First-principles data

Formula	Space group	System	Method	Remark	Mean atomic volume [Å^3/atom]	experiment
Ta2Nb2AsP3	C2, monoclinic	-2% uniaxial deformation along [100]	PET-OMat-S (machine-learned potential)	-	16.3	-
magnesium zinc oxide (Mg3ZnO4)	R-3m, rhombohedral	-	SevenNet-l3i5+D3(BJ) (machine-learned potential)	-	9.5	-
intermetallic VFe	Pm-3m, cubic	-	r2SCAN	doubtful	12.9	volume 12.32 Å³/atom (diffraction)
hafnium vanadium nitride (Hf2V2N3)	R3m, rhombohedral	-	PBEsol	-	11.1	-
In4AuAlAs5P	Cm, monoclinic	-	PBE	-	27.2	-
Mn3S2Se	I-4m2, tetragonal	ferromagnetic order	PBEsol	-	21.8	-
Sr2HfTiO6	I4/m	-	SevenNet-l3i5 (machine-learned potential)	-	13.1	-
cobalt selenide (CoSe)	P63/mmc, hexagonal	at a pressure of 8 GPa	r2SCAN	-	13.7	CoSe (P63/mmc) at ambient pressure: volume 15.12 Å³/atom (diffraction)
ReSSe	P3m1, trigonal	-	PBE+D3(BJ)	-	17.9	-
Os	P63/mmc, hexagonal	-	PBE	-	14.2	volume 13.98 Å³/atom (diffraction)
RuCoSnAl	P4mm	+2% biaxial strain in the (001) plane	CHGNet 0.3.0 (machine-learned potential)	-	14.6	-
ScGa3O6	R3	+1.5% uniaxial strain along [11-20]	GFN1-xTB (tight binding)	-	10.1	-
titanium tantalum niobium carbide (TiTa3Nb2C3)	Cm, monoclinic	-	r2SCAN	-	13.8	-
gallium aluminum nitride (Ga3AlN4)	P-43m, cubic	ε_biax = +1% in the (001) plane	PBEsol	-	11.2	-
Co3NiGeSi3	R3, rhombohedral	-	PBE	-	11.4	-
InBNSb	P3m1, trigonal	-	SevenNet-0 (machine-learned potential)	doubtful: it relaxed to a cell whose proportions differ from the given one's by over 8%	17.8	-